DFT results

Q: What does PBEsol give for ordered TiSi₀.₇₅Ge₀.₂₅ (Cmmm) (remark: doubtful: it includes the strain energy of another functional's geometry)?
A: The energy relative to the Fmmm order is -5.925 meV/atom.

Task: estimate the PBE result for CrB₃P (P2₁/c).
Answer: largest spin moment on one atom 0.000 μB

Q: What does PBEsol give for Zr₃Zn (Pmm2) (remark: without LO-TO splitting)?
A: The top optical phonon is 182 cm⁻¹.

Task: estimate the SevenNet-0 (machine-learned potential) result for Si3TiO8 (Cmmm).
Answer: energy of formation -2.06 eV per atom

Task: estimate the PBE result for V3Co2NiSi3 (P3m1) (-0.8% uniaxial strain along [1-100]).
Answer: net moment 0.04 μB per atom

Q: What does LAK give for In₄Ga₂P₃Sb₃ (Cm) ((001)-plane biaxial strain: -1.6%) (remark: doubtful: the gap is so narrow that the bands may be crossed or inverted)?
A: The computed smallest direct gap is 0.139 eV.

Task: estimate the r2SCAN result for CsPbIF₂ (P4/mmm).
Answer: energy of formation -2.09 eV per atom

Q: What does PBEsol give for InGa₂AuSb₄ (Pmm2)?
A: The energy of formation is -0.01 eV per atom.

Task: estimate the optB88-vdW result for HfMoN₂ (P6̄m2) ((112̄0)-plane biaxial strain: +1%).
Answer: volume 11.0 Å³ per atom

Task: estimate the PBEsol result for CaCu5-type LaNi5 (P6/mmm).
Answer: density of states within about 0.2 eV of the Fermi level 1.012 states/eV per atom, spin polarisation near the Fermi level -25.20 % and largest spin moment on one atom 0.306 μB

Q: What does AM05 give for Zr₃CN₂ (C2/m)?
A: The density of states within about 0.4 eV of the Fermi level is 0.279 states/eV per atom.

Q: What does r2SCAN+rVV10 give for ordered Ge₀.₂₅Si₀.₇₅C (Pmm2) (under an applied pressure of 4 GPa)?
A: The lattice constant a is 2.579 Å, the lattice constant b is 2.818 Å, the lattice constant c is 11.97 Å, the density is 3.913 g/cm³, the mean distance to the nearest neighbour is 1.860 Å and the shortest distance from C to its first shell of neighbours is 1.545 Å.

Task: estimate the PBEsol result for CsLuC2O6 (C2/c).
Answer: volume 15.1 Å³ per atom

Q: What does LDA give for ordered Ge₀.₆₂₅Si₀.₃₇₅ (R3m) (remark: doubtful: the gap is so narrow that the bands may be inverted)?
A: The hole mass (harmonic mean over directions) is 0.108 m_e.

Task: estimate the MACE-MPA-0 (machine-learned potential) result for HfCoPdSi₂ (I4̄m2).
Answer: bulk modulus 187 GPa

Q: What does revPBE give for InF₃ (Pm3̄m)?
A: The lowest optical phonon at the zone centre (negative if imaginary) is 43.06 cm⁻¹.

Q: What does PBEsol give for SrPbO₃ (Pm3̄m)?
A: The bulk modulus is 124 GPa.

Q: What does PBE give for Cd2SeTe (R3m) (-1% biaxial strain in the (0001) plane)?
A: The energy relative to the unstrained cell is 1.448 meV/atom and the mean in-plane stress, positive in tension is -0.712 GPa.

Task: estimate the r2SCAN result for CaF2-type NiSi₂ (under an applied pressure of 3 GPa) (remark: without LO-TO splitting).
Answer: top optical phonon 345 cm⁻¹

Q: What does rVV10 give for Mo4Se3Te5 (Pm) (+2% uniaxial strain along [010])?
A: The energy relative to the unstrained cell is 2.564 meV/atom and the uniaxial stress, positive in tension is 1.576 GPa.

Experiment gives MnCO3 (R-3c) a volume of 10.29 Å³/atom (295 K, diffraction).
Task: estimate the SevenNet-0 (machine-learned potential) result for rhodochrosite (MnCO3) (R-3c).
Answer: volume 10.8 Å³ per atom

Q: What does PET-OMat-S (machine-learned potential) give for InAlTe₃ (P6₃/mmc)?
A: The volume is 32.5 Å³ per atom.

Q: What does PBE give for O3-NaCrO2 (R-3m) (at 5 GPa)?
A: The volume is 10.2 Å³ per atom.

Q: What does PBE give for Nb2TiVO8 (Cm) (remark: doubtful: it includes the strain energy of another functional's geometry)?
A: The energy of formation is -2.74 eV per atom.